{"formula": "Ca2HoTaO6", "sg": "P21/c", "xc": "r2SCAN", "formation energy per atom [eV per atom]": -3.5}
{"formula": "AgZnInSe3", "sg": "Cm", "xc": "strained cells' stresses (r2SCAN+rVV10)", "P-wave modulus (AMSET input) [GPa]": 81}
{"formula": "Zr9Co7In14", "sg": "Fm-3m", "case": "(110) slab", "xc": "r2SCAN", "workfunction [eV]": 3.8}
{"formula": "NaGaGe2O6", "sg": "C2/c", "case": "temperature: 300, mass of: Ge, mass: 28.1", "xc": "Boltzmann equation in r2SCAN, with Ge's mass set to 28.1", "κl,avg (300 K, BTE, r2SCAN, mass of one element modified) [W/m-K]": 3.76, "phonon thermal conductivity κph in the highest-κ direction at 300 K, from the Boltzmann equation with r2SCAN and a modified mass for one element [W/m-K]": 4.71, "lattice thermal conductivity along the least conductive direction at 300 K (BTE, r2SCAN, one element's atomic mass modified) [W/m-K]": 3.13, "r2SCAN-BTE phonon thermal conductivity anisotropy factor (highest/lowest direction) at 300 K after changing the atomic mass of one element": 1.51, "mean phonon thermal conductivity of the isotopically pure crystal at 300 K from the Boltzmann transport equation in r2SCAN, with the mass of one element altered [W/m-K]": 3.77, "mean relative phonon linewidth at 300 K (BTE, r2SCAN, one element's mass changed) [%]": 2.87}
{"formula": "chalcopyrite MgSiAs2", "sg": "I-42d", "xc": "r2SCAN+rVV10", "formation energy per atom [eV per atom]": -0.4}
{"formula": "melilite-type Er2Be2GeO7", "xc": "r2SCAN", "V/N [Å³ per atom]": 11, "experiment": "volume 10.86 Å³/atom (diffraction)"}
{"formula": "LiBiSiO4", "sg": "Pnma", "xc": "r2SCAN with independent particles and HSE06's gap, at 589 nm", "birefringence Δn at 589 nm for a photon energy below the direct gap": 0.056, "refractive index at 589 nm (for photon energies below the direct gap)": 2.00}
{"formula": "TiCo6Ni", "sg": "Fm-3m", "xc": "r2SCAN", "D_calc [g/cm³]": 8.49, "ΔE vs. competing phases [meV per atom]": 121, "crystal binding energy relative to isolated atoms [eV per atom]": 4.74, "density of states at the Fermi level [per eV per atom]": 0.68}